First-principles data

compound, space group, system, method, remark, result, measured
Pb6Ir7Y4, #229, under uniaxial strain of +0.5% in the [001] direction, HSE06, -, theoretical band gap 0.00 eV, -
Ga2CuRh4Fe, #123, -, r²SCAN, -, net magnetic moment 0.61 μB per atom, -
hexalithium uranate, #166, under uniaxial strain of +1% in the [1-100] direction, DD-RSH-CAM, -, theoretical smallest direct gap 6.567 eV, -
BiIn6Ag, #123, -, HSE06, -, theoretical band gap 0.00 eV, -
SnIn4Sb2Se, #39, -, PET-OMAD-S (machine-learned potential), -, shear modulus (Hill average) 15.69 GPa; Young's modulus (Hill average) 41.66 GPa; highest zone-centre vibration of the computed cell 190.0 cm⁻¹; energy relative to the I-42m order 8.454 meV/atom; Poisson's ratio (Hill average) 0.327; longitudinal speed of sound in a polycrystal 3.311 km/s, -
Zn2Pb4Se5Te, #156, -, PET-MAD-S 1.6 (machine-learned potential), -, formation energy -0.54 eV per atom, -
SrNiSe3, P63mc, -, PBEsol, -, density of states within about 0.2 eV of the Fermi level 0.715 states/eV per atom, -
SrAg2SiTe3Se, P1, -, PBEsol, -, formation energy -0.50 eV per atom, -
CsGeO6Br, #149, -, AM05, -, elastic constant C33 66.36 GPa; elastic constant C44 12.81 GPa; Poisson's ratio (Hill average) 0.297; longitudinal speed of sound in a polycrystal 4.565 km/s; transverse speed of sound in a polycrystal 2.453 km/s; elastic Debye temperature 321.9 K, -
hexagonal Laves phase Mn2Co3Ge, P63/mmc, -, HSE06, -, volume 13.4 Å³ per atom, -
SnHfSr2O6, #225, P = 10 GPa, PBEsol, doubtful, hole mass (harmonic mean over directions) 1.135 m_e, -
magnesium fluorotitanate, #225, -, MACE-MPA-0 (machine-learned potential), -, volume 14.9 Å³ per atom, -
R-Nb2O5, C2/m, +2.4% uniaxial strain along [001], PBEsol, -, "energy relative to the unstrained cell 4.398 meV/atom; uniaxial stress, positive in tension 4.043 GPa", -
Pd2Li, #227, -, SevenNet-0 (machine-learned potential), -, lowest optical phonon at the zone centre (negative if imaginary) -34.11 cm⁻¹, -
AgGaP2Se6, P-31c, +0.5% biaxial strain in the (0001) plane, rev-vdW-DF2, -, theoretical smallest direct gap 0.366 eV, "unstrained AgGaP2Se6 (α, orthorhombic, Pbca): band gap 2.6 eV"
HoNaRbKF6, #131, -, PBEsol, -, volume 17.2 Å³ per atom, -
Hf2CBi, P63/mmc, -, optPBE-vdW, -, lowest optical phonon at the zone centre (negative if imaginary) 46.24 cm⁻¹, -
AgLiGe2, #187, -, MACE-MPA-0 (machine-learned potential), -, volume 31.1 Å³ per atom, -
Te2AsPCl2, #8, -, rVV10, -, bulk modulus 34 GPa, -
KB2AsO6, R-3, -, r²SCAN, -, bulk modulus 78 GPa, -
B2 rhodium aluminide, -, ε_biax = -0.75% in the (001) plane, r²SCAN, -, density 8.237 g/cm³; mean distance to the nearest neighbour 2.572 Å; shortest distance from Rh to its first shell of neighbours 2.572 Å; longest distance from Rh to its first shell of neighbours 2.572 Å; strain normal to the (001) plane 0.685 %, unstrained RhAl (Pm-3m): density 8.1 g/cm³ (X-ray)
GaZnPdIr2FeTi2, #24, under uniaxial strain of -2.4% in the [100] direction, HSE06, -, density of states within about 0.4 eV of the Fermi level 0.305 states/eV per atom; spin polarisation near the Fermi level 15.18 %; largest spin moment on one atom 2.596 μB, -
Al8NbTi3, #8, under uniaxial strain of +2% in the [010] direction, BEEF-vdW, -, density of states within about 0.4 eV of the Fermi level 0.458 states/eV per atom, -
In6Au2Pd, #15, -, r²SCAN, -, formation energy -0.37 eV per atom, -
potassium niobium oxide, #221, under uniaxial strain of +2% in the [001] direction, HSE06, -, volume 12.8 Å³ per atom, unstrained KNbO3 (P4mm): volume 12.98 Å³/atom (diffraction)
Cu3TaTi3, #160, -, SevenNet-0 (machine-learned potential), -, volume 15.4 Å³ per atom, -
Nb3Mo2Cu, Cmmm, -, PBEsol, -, volume 15.8 Å³ per atom, -
ZnSn2Cd2Se5, #160, -, PBEsol, -, density of states within about 0.2 eV of the Fermi level 0.115 states/eV per atom, -
PtU, #63, ε_biax = +2.4% in the (001) plane, TM, doubtful: a label or description may not fit the structure that was computed, largest spin moment on one atom 1.352 μB, -
Pb2Zn2Se3Te, C2, -, HSE06, -, theoretical smallest direct gap 1.812 eV, -
Tl2Ti6O, #225, -, r²SCAN, -, volume 16.3 Å³ per atom, -
C24H18NPS, #2, -, HSE06+D3(BJ), -, theoretical band gap 3.67 eV, -